First-principles data

Compound & Space group & Theory & Remark & Result & lab value \\
\hline
monoclinic Ba$_{5}$RhBr$_{5}$ & C2/m & HSE06 & - & theoretical least direct gap 0.45 eV & - \\
monoclinic RbSm(CO$_{3}$)$_{2}$ & C2/c & HSE06 & 4f levels left out & theoretical least direct gap 6.10 eV & - \\
α-Cs3Sb2Cl9 & P-3m1 & HSE06 & - & theoretical least direct gap 2.99 eV; theoretical band gap with spin-orbit coupling 2.63 eV; theoretical least direct gap with spin-orbit coupling 2.80 eV & optical gap = 3.09 eV (powder); Cs3Sb2Cl9 (orthorhombic beta phase, Pnma): optical gap = 2.98 eV (UV-vis diffuse reflectance) \\
tetragonal AgCuIn$_{2}$Se$_{4}$ & I$\bar{4}$ & HSE06 & - & theoretical least direct gap 0.82 eV; theoretical band gap with spin-orbit coupling 0.74 eV; theoretical least direct gap with spin-orbit coupling 0.74 eV & AgCuIn2Se4 (alloy, I-42d): band gap = 1.09 eV (film, 300 K, optical transmission), band gap = 1.14 eV (film, optical absorption) \\
orthorhombic Rb$_{2}$Na$_{2}$ZrTe$_{4}$ & C222 & HSE06 & - & theoretical least direct gap 2.37 eV; theoretical band gap with spin-orbit coupling 2.33 eV; theoretical least direct gap with spin-orbit coupling 2.33 eV & - \\
TlGeIO6 & P312 & r2SCAN & - & theoretical least direct gap 2.49 eV; theoretical band gap with spin-orbit coupling 2.24 eV & - \\
monoclinic C$_{20}$H$_{22}$N$_{2}$O$_{10}$S$_{2}$Zn & C2/m & HSE06 & - & theoretical least direct gap 3.72 eV; theoretical band gap with spin-orbit coupling 3.62 eV & - \\
orthorhombic NaTh$_{2}$P$_{3}$ & Immm & HSE06 & - & theoretical least direct gap 0.82 eV; theoretical band gap with spin-orbit coupling 0.74 eV; theoretical least direct gap with spin-orbit coupling 0.84 eV & - \\
tetragonal Tl$_{2}$WOF$_{5}$ & I4mm & r2SCAN+U+rVV10 & - & theoretical least direct gap 2.91 eV; theoretical band gap with spin-orbit coupling 2.59 eV & - \\
trigonal YAgSe$_{2}$ & P$\bar{3}$m1 & HSE06 & - & theoretical least direct gap 2.41 eV; theoretical band gap with spin-orbit coupling 1.81 eV; theoretical least direct gap with spin-orbit coupling 2.35 eV & - \\
monoclinic Ca$_{2}$ScF$_{7}$ & P2$_{1}$/c & r2SCAN & - & theoretical least direct gap 7.24 eV & - \\
triclinic C$_{17}$H$_{10}$N$_{2}$O$_{4}$ & P$\bar{1}$ & r2SCAN+rVV10 & - & theoretical least direct gap 2.97 eV & - \\
trigonal Cs$_{2}$LaYSe$_{4}$ & P$\bar{3}$m1 & HSE06 & - & theoretical least direct gap 3.21 eV; theoretical band gap with spin-orbit coupling 2.63 eV; theoretical least direct gap with spin-orbit coupling 3.12 eV & - \\
monoclinic LiSr$_{2}$RuN$_{4}$ & P2$_{1}$/m & HSE06 & - & theoretical least direct gap 0.91 eV & - \\
RbMgNiCl6 & C2 & r2SCAN+U+rVV10 & - & theoretical least direct gap 0.51 eV & - \\
TlAgFeBr4 & I-4 & HSE06 & - & theoretical least direct gap 3.49 eV; theoretical band gap with spin-orbit coupling 3.41 eV & - \\
trigonal HgInSeCl & P3m1 & HSE06 & - & theoretical least direct gap 2.46 eV; theoretical band gap with spin-orbit coupling 1.35 eV; theoretical least direct gap with spin-orbit coupling 2.44 eV & - \\
hexagonal BaTe & P6$_{3}$/mmc & HSE06 & - & theoretical least direct gap 2.35 eV; theoretical band gap with spin-orbit coupling 1.90 eV; theoretical least direct gap with spin-orbit coupling 2.21 eV & - \\
AmSe2Cl2 & C2/m & HSE06 & - & theoretical least direct gap 1.50 eV & - \\
orthorhombic K$_{2}$InI$_{3}$ & Immm & HSE06 & - & theoretical least direct gap 3.28 eV; theoretical band gap with spin-orbit coupling 3.14 eV; theoretical least direct gap with spin-orbit coupling 3.18 eV & - \\
monoclinic Sn(SH)I & C2/m & HSE06 & - & theoretical least direct gap 2.13 eV; theoretical band gap with spin-orbit coupling 1.96 eV; theoretical least direct gap with spin-orbit coupling 2.02 eV & - \\
Ca3AlP3 & P-1 & HSE06 & - & theoretical least direct gap 2.55 eV; theoretical band gap with spin-orbit coupling 2.34 eV & - \\
UAg$_2$Na$_2$S$_4$ & C2/m, #12 & HSE06 & - & theoretical least direct gap 2.39 eV & - \\
SrYCuTe3 & Cmcm & HSE06 & - & theoretical least direct gap 1.52 eV; theoretical band gap with spin-orbit coupling 0.97 eV; theoretical least direct gap with spin-orbit coupling 1.32 eV & - \\